Relaxed structures from a DFT study of Au on In's site in InSb (F-43m)

They can include metastable forms and reference structures, such as a clean host or a free molecule. Learned potentials proposed many of the starting structures, and made any amorphous part.

A periodic cell (AuIn26Sb27, charge +1, net moment 1 μB), relaxed in HSE06 with forces of up to 0.10 eV/Å left:
54
Lattice="9.7811 0 -9.7811 0 9.7811 -9.7811 9.7811 9.7811 0" pbc="T T T"
In 13.023 13.024 -19.523
Sb 11.356 11.282 -17.977
Sb 18 18.006 -17.998
Sb 14.678 14.672 -17.924
In 9.786 6.569 -16.306
In 13.046 9.826 -16.293
In 9.816 13.025 -16.317
Sb 11.426 8.157 -14.661
Sb 8.163 11.417 -14.658
Sb 14.68 11.419 -14.663
Sb 11.42 14.669 -14.667
Sb 17.93 14.668 -14.669
Sb 14.672 17.92 -14.669
In 9.773 3.246 -13.016
In 6.527 6.531 -13.031
In 13.046 6.53 -13.03
In 9.787 9.784 -13.033
In 16.306 9.814 -13.041
In 13.041 13.046 -13.036
Sb 11.414 4.866 -11.398
Sb 8.158 8.147 -11.403
Sb 14.676 8.154 -11.412
Sb 17.992 11.273 -11.357
Sb 4.901 11.415 -11.392
Sb 11.41 11.412 -11.406
Sb 8.16 14.686 -11.403
Sb 14.671 14.668 -11.41
Sb 11.34 18.006 -11.345
Au 9.792 0.027 -9.77
In 6.547 3.243 -9.786
In 9.782 6.515 -9.779
In 3.249 6.572 -9.765
In 16.323 6.565 -9.77
In 6.529 9.783 -9.772
In 13.036 9.779 -9.785
In 9.782 13.054 -9.778
Sb 11.407 8.145 -8.154
Sb 14.661 11.408 -8.158
Sb 8.162 4.867 -8.147
Sb 4.9 8.159 -8.132
Sb 8.156 11.411 -8.148
Sb 11.408 14.681 -8.15
In 6.537 0.045 -6.524
In 3.265 3.291 -6.516
In 6.532 6.531 -6.513
In 13.039 6.529 -6.524
In 9.778 9.779 -6.522
In 6.525 13.048 -6.521
Sb 4.895 4.893 -4.885
Sb 8.153 8.151 -4.883
Sb 11.405 11.41 -4.899
In 3.255 0.046 -3.243
In 6.527 3.292 -3.249
In 9.801 6.558 -3.244

A periodic cell (AuIn26Sb27, charge -1, net moment 1 μB), relaxed in HSE06:
54
Lattice="9.7811 0 -9.7811 0 9.7811 -9.7811 9.7811 9.7811 0" pbc="T T T"
In 13.001 13.023 -19.509
In 16.327 16.323 -19.529
Sb 11.316 11.323 -18.021
Sb 18.025 17.968 -18.016
Sb 14.667 14.67 -17.934
In 6.567 9.777 -16.345
In 13.001 9.846 -16.339
In 9.829 13.022 -16.339
In 16.286 13.042 -16.288
In 13.043 16.302 -16.301
In 19.536 16.32 -16.318
Sb 11.418 8.152 -14.69
Sb 8.16 11.418 -14.682
Sb 14.673 11.384 -14.671
Sb 11.411 14.666 -14.678
Sb 17.928 14.672 -14.669
Sb 14.669 17.944 -14.673
In 9.787 9.778 -13.052
In 13.057 13.041 -13.057
In 6.517 6.526 -13.042
In 13.04 6.539 -13.035
In 3.217 9.78 -12.995
In 16.344 9.842 -13.001
In 19.511 13.028 -13.007
In 9.82 16.318 -13.02
Sb 11.416 4.878 -11.417
Sb 8.154 8.152 -11.407
Sb 14.694 8.152 -11.415
Sb 4.877 11.419 -11.398
Sb 11.415 11.412 -11.416
Sb 8.151 14.676 -11.412
Sb 14.673 14.672 -11.413
Sb 18.023 11.329 -11.325
Sb 11.324 17.969 -11.322
In 9.781 6.503 -9.781
In 6.509 9.778 -9.773
In 13.053 9.777 -9.787
In 9.783 13.048 -9.779
In 16.337 13.025 -9.831
In 13.022 16.323 -9.804
Sb 11.406 8.151 -8.155
Sb 14.685 11.416 -8.163
Sb 8.144 4.878 -8.146
Sb 4.871 8.154 -8.142
Sb 8.146 11.412 -8.146
Sb 11.417 14.673 -8.145
In 3.265 3.259 -6.516
In 6.527 6.539 -6.521
In 9.774 9.776 -6.507
Sb 4.891 4.896 -4.889
Sb 8.148 8.15 -4.866
Sb 11.399 11.417 -4.878
In 6.521 3.264 -3.257
Au 9.779 9.78 -0.002

A periodic cell (AuIn26Sb27, charge -2), relaxed in HSE06:
54
Lattice="9.7811 0 -9.7811 0 9.7811 -9.7811 9.7811 9.7811 0" pbc="T T T"
In 12.979 12.975 -19.532
In 16.315 16.32 -19.497
Sb 11.274 11.298 -18.07
Sb 14.641 14.636 -17.961
Sb 17.975 18.003 -18.001
In 12.971 9.846 -16.373
In 9.812 12.975 -16.365
In 16.272 13.037 -16.293
In 13.028 16.26 -16.31
In 19.486 16.329 -16.339
In 16.308 19.499 -16.324
Sb 11.397 8.15 -14.709
Sb 8.128 11.408 -14.692
Sb 14.654 11.368 -14.69
Sb 11.377 14.637 -14.699
Sb 17.935 14.649 -14.673
Sb 14.66 17.896 -14.681
In 9.775 9.779 -13.064
In 13.049 13.038 -13.073
In 13.031 6.552 -13.041
In 16.339 9.849 -13.001
In 19.508 12.995 -13.006
In 6.528 13.053 -13.035
In 9.843 16.323 -13.02
In 16.301 16.275 -13.045
In 13.02 19.498 -13.03
Sb 11.412 4.875 -11.43
Sb 8.148 8.144 -11.415
Sb 14.693 8.152 -11.411
Sb 4.872 11.408 -11.432
Sb 11.408 11.41 -11.419
Sb 14.671 14.65 -11.41
Sb 8.148 14.701 -11.411
Sb 11.343 18.004 -11.361
Sb 18.023 11.322 -11.317
In 13.008 16.328 -9.856
In 9.778 6.491 -9.783
In 6.501 9.78 -9.786
In 13.056 9.782 -9.782
In 16.336 12.996 -9.834
In 9.78 13.058 -9.784
Au 9.751 19.488 -9.808
Sb 11.406 8.145 -8.155
Sb 4.855 8.15 -8.165
Sb 8.146 11.411 -8.153
Sb 11.406 14.703 -8.157
Sb 8.131 4.876 -8.148
Sb 14.681 11.418 -8.142
In 6.522 6.553 -6.528
In 9.781 9.783 -6.503
In 13.03 13.056 -6.53
Sb 4.888 4.908 -4.892
Sb 8.152 8.154 -4.865
Sb 11.421 11.417 -4.877

A periodic cell (AuIn26Sb27, charge +2), relaxed in HSE06:
54
Lattice="9.7811 0 -9.7811 0 9.7811 -9.7811 9.7811 9.7811 0" pbc="T T T"
Sb 11.385 11.225 -17.955
Sb 17.968 18.057 -17.985
Sb 14.678 14.661 -17.934
In 9.792 6.595 -16.311
In 13.079 9.793 -16.264
In 9.797 12.997 -16.315
Sb 14.674 11.443 -14.668
Sb 11.408 14.661 -14.665
Sb 17.937 14.659 -14.674
Sb 14.672 17.881 -14.67
Sb 11.422 8.156 -14.647
Sb 8.15 11.411 -14.648
In 6.535 6.512 -13.024
In 9.777 9.785 -13.025
In 13.023 13.049 -13.023
Sb 11.398 4.842 -11.391
Sb 8.158 8.136 -11.405
Sb 14.642 8.146 -11.418
Sb 17.946 11.207 -11.4
Sb 4.917 11.409 -11.408
Sb 11.399 11.41 -11.402
Sb 8.162 14.705 -11.401
Sb 14.667 14.658 -11.405
Sb 11.358 18.059 -11.376
Au 9.784 0.049 -9.777
In 9.782 6.513 -9.781
In 3.245 6.597 -9.759
In 16.314 6.587 -9.789
In 6.541 9.785 -9.783
In 13.02 9.78 -9.782
In 3.248 12.998 -9.769
In 16.32 12.993 -9.766
In 9.778 13.063 -9.783
Sb 8.171 4.843 -8.163
Sb 11.406 8.132 -8.154
Sb 8.162 11.41 -8.159
Sb 11.395 14.703 -8.164
Sb 4.919 8.157 -8.139
Sb 14.639 11.402 -8.15
In 6.496 0.053 -6.491
In 3.252 3.312 -6.526
In 6.532 6.503 -6.529
In 13.031 6.51 -6.533
In 9.782 9.78 -6.537
In 6.539 13.049 -6.537
Sb 4.891 4.89 -4.89
Sb 8.144 8.145 -4.915
Sb 11.413 11.405 -4.92
In 3.291 0.055 -3.284
In 3.249 6.503 -3.252
In 9.783 6.584 -3.251
In 6.475 9.769 -3.307
In 6.532 3.309 -3.25
In 9.788 12.994 -3.24

A periodic cell (AuIn26Sb27, net moment 2 μB), relaxed in HSE06:
54
Lattice="9.7811 0 -9.7811 0 9.7811 -9.7811 9.7811 9.7811 0" pbc="T T T"
In 13.016 12.999 -19.527
Sb 11.359 11.284 -17.979
Sb 17.979 18.022 -17.994
Sb 14.672 14.666 -17.938
In 9.769 6.571 -16.317
In 13.042 9.814 -16.302
In 9.818 13 -16.326
In 16.303 13.046 -16.303
In 13.037 16.29 -16.306
Sb 11.42 8.156 -14.669
Sb 8.153 11.419 -14.665
Sb 14.67 11.419 -14.671
Sb 11.404 14.666 -14.671
Sb 17.939 14.664 -14.671
Sb 14.673 17.908 -14.67
In 6.529 6.51 -13.03
In 13.032 6.516 -13.033
In 9.781 9.78 -13.041
In 16.293 9.8 -13.05
In 13.038 13.046 -13.04
In 19.547 13 -13.013
Sb 11.41 4.858 -11.403
Sb 8.158 8.144 -11.405
Sb 14.666 8.15 -11.418
Sb 17.974 11.273 -11.372
Sb 4.898 11.418 -11.406
Sb 11.406 11.413 -11.408
Sb 8.156 14.699 -11.407
Sb 14.671 14.663 -11.403
Sb 11.347 18.023 -11.365
Au 9.785 0.032 -9.777
In 9.782 6.501 -9.78
In 3.242 6.573 -9.787
In 16.317 6.562 -9.766
In 6.525 9.78 -9.779
In 13.038 9.777 -9.784
In 16.331 12.999 -9.791
In 9.78 13.057 -9.782
Sb 8.16 4.859 -8.15
Sb 11.407 8.142 -8.154
Sb 8.156 11.414 -8.153
Sb 14.659 11.412 -8.15
Sb 11.404 14.698 -8.156
Sb 4.896 8.156 -8.141
In 6.525 0.021 -6.519
In 3.256 3.29 -6.524
In 6.53 6.516 -6.528
In 9.78 9.777 -6.521
Sb 4.892 4.898 -4.889
Sb 8.144 8.15 -4.893
Sb 11.412 11.414 -4.901
In 3.262 0.022 -3.256
In 6.529 3.285 -3.251
In 9.801 6.561 -3.247

A periodic cell (AuIn26Sb27), relaxed in HSE06:
54
Lattice="9.7811 0 -9.7811 0 9.7811 -9.7811 9.7811 9.7811 0" pbc="T T T"
In 13.009 13.024 -19.505
In 16.322 16.333 -19.545
Sb 11.321 11.304 -18.013
Sb 18.038 17.955 -18.027
Sb 14.67 14.674 -17.932
In 9.766 6.548 -16.311
In 13.012 9.842 -16.328
In 9.838 13.027 -16.33
In 16.292 13.049 -16.292
Sb 11.423 8.15 -14.681
Sb 8.17 11.412 -14.677
Sb 14.67 11.396 -14.672
Sb 11.414 14.674 -14.672
Sb 17.928 14.674 -14.67
Sb 14.671 17.942 -14.671
In 6.521 6.531 -13.037
In 13.035 6.528 -13.031
In 9.791 9.776 -13.043
In 16.33 9.84 -13.015
In 13.052 13.048 -13.049
In 19.507 13.03 -13.013
In 9.799 16.328 -13.028
Sb 11.414 4.856 -11.413
Sb 8.159 8.144 -11.403
Sb 14.684 8.152 -11.42
Sb 4.883 11.409 -11.389
Sb 11.411 11.415 -11.411
Sb 8.144 14.673 -11.418
Sb 14.672 14.674 -11.41
Sb 18.016 11.309 -11.336
Sb 11.308 17.955 -11.313
Au 9.778 0.025 -9.783
In 9.782 6.495 -9.78
In 3.242 6.553 -9.792
In 6.521 9.776 -9.77
In 13.043 9.774 -9.79
In 16.334 13.026 -9.834
In 9.782 13.058 -9.78
Sb 11.403 8.143 -8.158
Sb 14.68 11.407 -8.171
Sb 8.149 4.856 -8.148
Sb 4.88 8.152 -8.139
Sb 8.151 11.416 -8.149
Sb 11.42 14.671 -8.141
In 6.571 0.027 -6.565
In 3.266 3.267 -6.517
In 6.529 6.528 -6.527
In 13.042 6.529 -6.522
In 9.773 9.775 -6.518
Sb 4.891 4.889 -4.889
Sb 8.14 8.15 -4.879
Sb 11.392 11.41 -4.883
In 6.519 3.268 -3.26
In 3.213 0.028 -3.212

A periodic cell (AuIn26Sb27, charge +1, net moment 1 μB), relaxed in DD-RSH-CAM:
54
Lattice="9.7811 0 -9.7811 0 9.7811 -9.7811 9.7811 9.7811 0" pbc="T T T"
In 13.02 13.022 -19.518
Sb 11.351 11.281 -17.983
Sb 17.998 18.007 -17.993
Sb 14.677 14.672 -17.926
In 9.782 6.57 -16.306
In 13.042 9.833 -16.297
In 9.821 13.023 -16.32
In 16.306 13.049 -16.302
Sb 11.428 8.156 -14.663
Sb 8.162 11.419 -14.66
Sb 14.68 11.418 -14.663
Sb 11.419 14.669 -14.667
Sb 17.931 14.668 -14.669
Sb 14.672 17.921 -14.669
In 6.527 6.53 -13.031
In 13.045 6.53 -13.029
In 9.787 9.784 -13.036
In 16.31 9.82 -13.037
In 13.041 13.047 -13.036
In 19.549 13.025 -13.014
In 9.806 16.341 -13.023
Sb 11.415 4.863 -11.399
Sb 8.158 8.147 -11.403
Sb 14.679 8.153 -11.413
Sb 17.995 11.277 -11.353
Sb 4.899 11.417 -11.392
Sb 11.409 11.411 -11.405
Sb 8.159 14.688 -11.403
Sb 14.671 14.668 -11.409
Sb 11.346 18.006 -11.347
Au 9.789 0.018 -9.772
In 6.548 3.242 -9.791
In 9.782 6.513 -9.78
In 3.249 6.573 -9.769
In 16.325 6.567 -9.766
In 6.527 9.783 -9.772
In 13.038 9.779 -9.786
In 9.782 13.056 -9.778
Sb 11.406 8.144 -8.154
Sb 14.663 11.409 -8.158
Sb 8.161 4.865 -8.146
Sb 4.898 8.158 -8.13
Sb 8.156 11.41 -8.149
Sb 11.408 14.683 -8.149
In 6.536 0.042 -6.524
In 3.264 3.29 -6.516
In 6.534 6.531 -6.514
In 13.04 6.529 -6.524
In 9.778 9.779 -6.52
Sb 4.895 4.894 -4.885
Sb 8.152 8.15 -4.88
Sb 11.405 11.412 -4.898
In 3.256 0.043 -3.243
In 6.527 3.291 -3.249

A periodic cell (AuIn26Sb27, charge -1, net moment 1 μB), relaxed in DD-RSH-CAM:
54
Lattice="9.7811 0 -9.7811 0 9.7811 -9.7811 9.7811 9.7811 0" pbc="T T T"
In 13 13.022 -19.506
In 16.328 16.324 -19.525
Sb 11.312 11.321 -18.025
Sb 18.021 17.971 -18.011
Sb 14.667 14.67 -17.935
In 12.999 9.851 -16.341
In 9.832 13.021 -16.34
In 16.285 13.042 -16.288
In 13.044 16.303 -16.301
In 19.532 16.321 -16.319
In 16.347 19.555 -16.343
Sb 11.419 8.152 -14.693
Sb 8.159 11.419 -14.684
Sb 14.673 11.382 -14.671
Sb 11.411 14.666 -14.679
Sb 17.928 14.672 -14.669
Sb 14.669 17.946 -14.673
In 9.788 9.778 -13.054
In 13.057 13.041 -13.057
In 6.517 6.527 -13.043
In 13.04 6.54 -13.035
In 3.218 9.778 -12.997
In 16.346 9.846 -12.999
In 19.508 13.027 -13.006
In 9.824 16.32 -13.019
Sb 11.417 4.875 -11.419
Sb 8.154 8.153 -11.406
Sb 14.697 8.152 -11.415
Sb 4.875 11.42 -11.398
Sb 11.415 11.412 -11.416
Sb 8.15 14.679 -11.413
Sb 14.673 14.672 -11.413
Sb 18.026 11.328 -11.321
Sb 11.33 17.971 -11.326
In 9.781 6.5 -9.781
In 6.507 9.778 -9.773
In 13.055 9.777 -9.787
In 16.338 13.024 -9.835
In 9.783 13.05 -9.779
In 13.022 16.324 -9.808
Au 9.779 19.554 -9.783
Sb 11.405 8.151 -8.156
Sb 14.687 11.416 -8.162
Sb 8.143 4.875 -8.145
Sb 4.869 8.153 -8.14
Sb 8.147 11.412 -8.146
Sb 11.418 14.674 -8.144
In 3.265 3.259 -6.516
In 6.527 6.54 -6.521
In 9.774 9.776 -6.505
Sb 4.891 4.896 -4.889
Sb 8.148 8.149 -4.863
Sb 11.399 11.418 -4.876
In 6.521 3.263 -3.256

A periodic cell (AuIn26Sb27, charge -2), relaxed in DD-RSH-CAM:
54
Lattice="9.7811 0 -9.7811 0 9.7811 -9.7811 9.7811 9.7811 0" pbc="T T T"
In 12.978 12.974 -19.53
In 16.314 16.32 -19.494
Sb 11.271 11.296 -18.073
Sb 14.64 14.634 -17.962
Sb 17.972 18.003 -17.997
In 12.969 9.849 -16.375
In 9.814 12.974 -16.366
In 16.272 13.037 -16.293
In 13.027 16.259 -16.311
In 19.483 16.329 -16.339
In 16.306 19.498 -16.322
Sb 11.398 8.15 -14.712
Sb 8.127 11.409 -14.693
Sb 14.654 11.365 -14.69
Sb 11.375 14.636 -14.699
Sb 17.936 14.649 -14.673
Sb 14.66 17.893 -14.681
In 9.776 9.779 -13.065
In 13.05 13.037 -13.074
In 13.032 6.553 -13.042
In 16.34 9.852 -13
In 19.507 12.995 -13.005
In 6.529 13.054 -13.034
In 9.846 16.323 -13.021
In 16.302 16.275 -13.044
In 13.022 19.497 -13.031
Sb 11.414 4.874 -11.432
Sb 8.149 8.144 -11.413
Sb 14.696 8.152 -11.411
Sb 4.872 11.41 -11.433
Sb 11.409 11.41 -11.419
Sb 14.671 14.649 -11.41
Sb 8.148 14.704 -11.41
Sb 11.347 18.003 -11.364
Sb 18.024 11.324 -11.316
In 13.009 16.328 -9.858
In 9.779 6.489 -9.783
In 6.5 9.78 -9.785
In 13.057 9.782 -9.782
In 16.336 12.996 -9.835
In 9.78 13.059 -9.784
Au 9.749 19.484 -9.81
Sb 11.405 8.146 -8.156
Sb 4.853 8.15 -8.163
Sb 8.146 11.411 -8.153
Sb 11.406 14.706 -8.157
Sb 8.13 4.875 -8.146
Sb 14.681 11.419 -8.141
In 6.522 6.554 -6.528
In 9.781 9.783 -6.502
In 13.03 13.057 -6.53
Sb 4.888 4.909 -4.892
Sb 8.151 8.154 -4.862
Sb 11.422 11.418 -4.876

A periodic cell (AuIn26Sb27, charge +2), relaxed in DD-RSH-CAM:
54
Lattice="9.7811 0 -9.7811 0 9.7811 -9.7811 9.7811 9.7811 0" pbc="T T T"
Sb 11.381 11.228 -17.96
Sb 17.967 18.055 -17.983
Sb 14.678 14.66 -17.937
In 9.787 6.596 -16.311
In 13.075 9.8 -16.269
In 9.803 12.995 -16.318
Sb 8.15 11.413 -14.651
Sb 14.674 11.444 -14.668
Sb 11.406 14.661 -14.665
Sb 17.94 14.658 -14.674
Sb 14.672 17.879 -14.67
Sb 11.423 8.156 -14.649
In 6.536 6.51 -13.023
In 13.028 6.502 -13.031
In 9.777 9.785 -13.028
In 13.023 13.051 -13.023
Sb 11.399 4.84 -11.391
Sb 8.158 8.136 -11.405
Sb 14.644 8.145 -11.419
Sb 17.948 11.214 -11.398
Sb 4.915 11.412 -11.409
Sb 11.399 11.409 -11.402
Sb 8.162 14.708 -11.401
Sb 14.667 14.658 -11.402
Sb 11.361 18.057 -11.376
Au 9.782 0.043 -9.779
In 9.782 6.512 -9.781
In 3.245 6.598 -9.764
In 16.315 6.588 -9.784
In 6.538 9.785 -9.783
In 13.022 9.78 -9.782
In 3.245 12.996 -9.764
In 16.323 12.992 -9.771
In 9.777 13.065 -9.783
Sb 8.171 4.841 -8.163
Sb 11.406 8.131 -8.154
Sb 8.162 11.409 -8.159
Sb 11.394 14.705 -8.164
Sb 4.917 8.156 -8.138
Sb 14.64 11.404 -8.149
In 6.497 0.048 -6.492
In 3.251 3.312 -6.527
In 6.533 6.502 -6.531
In 13.031 6.508 -6.533
In 9.782 9.78 -6.534
In 6.54 13.051 -6.538
Sb 4.891 4.891 -4.89
Sb 8.143 8.144 -4.912
Sb 11.414 11.408 -4.918
In 3.291 0.051 -3.283
In 6.479 9.775 -3.303
In 6.533 3.309 -3.249
In 9.787 6.586 -3.249
In 9.783 12.992 -3.237

A periodic cell (AuIn26Sb27, net moment 2 μB), relaxed in DD-RSH-CAM:
54
Lattice="9.7811 0 -9.7811 0 9.7811 -9.7811 9.7811 9.7811 0" pbc="T T T"
In 13.014 12.998 -19.524
Sb 11.355 11.283 -17.985
Sb 17.977 18.023 -17.99
Sb 14.671 14.665 -17.94
In 9.765 6.573 -16.318
In 13.039 9.819 -16.305
In 9.822 12.998 -16.328
In 16.304 13.048 -16.303
In 13.038 16.289 -16.306
Sb 11.421 8.156 -14.671
Sb 8.152 11.421 -14.666
Sb 14.67 11.419 -14.671
Sb 11.403 14.666 -14.671
Sb 17.941 14.664 -14.67
Sb 14.673 17.907 -14.67
In 6.529 6.51 -13.03
In 13.031 6.517 -13.032
In 9.781 9.78 -13.043
In 16.295 9.805 -13.047
In 13.037 13.047 -13.04
In 19.543 12.999 -13.011
Sb 11.411 4.856 -11.403
Sb 8.158 8.144 -11.405
Sb 14.668 8.149 -11.418
Sb 17.977 11.276 -11.368
Sb 4.897 11.419 -11.407
Sb 11.406 11.412 -11.408
Sb 8.156 14.702 -11.407
Sb 14.671 14.662 -11.402
Sb 11.351 18.024 -11.367
Au 9.783 0.025 -9.778
In 9.782 6.5 -9.78
In 3.242 6.574 -9.792
In 16.319 6.564 -9.761
In 6.523 9.78 -9.779
In 13.04 9.777 -9.784
In 16.332 12.998 -9.794
In 9.78 13.059 -9.782
Sb 11.407 8.141 -8.154
Sb 8.156 11.413 -8.153
Sb 11.404 14.701 -8.156
Sb 8.16 4.856 -8.15
Sb 4.894 8.156 -8.14
Sb 14.66 11.413 -8.15
In 6.524 0.017 -6.518
In 3.255 3.291 -6.525
In 6.531 6.517 -6.529
In 9.78 9.777 -6.519
Sb 4.892 4.898 -4.888
Sb 8.143 8.149 -4.89
Sb 11.413 11.415 -4.899
In 3.263 0.018 -3.256
In 6.53 3.286 -3.251
In 9.806 6.563 -3.245

A periodic cell (AuIn26Sb27), relaxed in DD-RSH-CAM:
54
Lattice="9.7811 0 -9.7811 0 9.7811 -9.7811 9.7811 9.7811 0" pbc="T T T"
In 13.006 13.012 -19.502
In 16.321 16.343 -19.533
Sb 11.323 11.295 -18.013
Sb 18.029 17.967 -18.019
Sb 14.672 14.666 -17.94
In 9.753 6.562 -16.314
In 13.016 9.843 -16.326
In 9.843 13.014 -16.334
In 16.296 13.055 -16.29
In 13.04 16.293 -16.305
Sb 11.424 8.149 -14.683
Sb 8.161 11.417 -14.677
Sb 14.669 11.399 -14.673
Sb 11.405 14.667 -14.671
Sb 17.942 14.668 -14.67
Sb 14.673 17.925 -14.668
In 6.526 6.509 -13.033
In 13.026 6.523 -13.027
In 9.788 9.777 -13.046
In 16.323 9.841 -13.02
In 19.504 13.016 -13.008
In 13.053 13.054 -13.046
In 9.812 16.341 -13.026
Sb 11.409 4.841 -11.41
Sb 8.157 8.139 -11.405
Sb 14.682 8.149 -11.424
Sb 4.886 11.416 -11.398
Sb 11.411 11.418 -11.412
Sb 8.155 14.701 -11.407
Sb 14.672 14.668 -11.398
Sb 18.013 11.298 -11.338
Sb 11.318 17.968 -11.321
Au 9.779 0.025 -9.782
In 9.781 6.489 -9.781
In 3.242 6.566 -9.804
In 6.519 9.778 -9.772
In 13.045 9.777 -9.789
In 16.338 13.013 -9.835
In 9.782 13.066 -9.779
Sb 8.152 4.841 -8.152
Sb 11.404 8.14 -8.156
Sb 14.676 11.415 -8.161
Sb 11.408 14.701 -8.152
Sb 4.88 8.15 -8.137
Sb 8.151 11.418 -8.149
In 6.559 0.014 -6.556
In 3.252 3.288 -6.529
In 6.536 6.523 -6.534
In 9.774 9.777 -6.514
Sb 4.89 4.894 -4.89
Sb 8.137 8.149 -4.878
Sb 11.401 11.417 -4.885
In 3.224 0.015 -3.222
In 6.531 3.286 -3.249
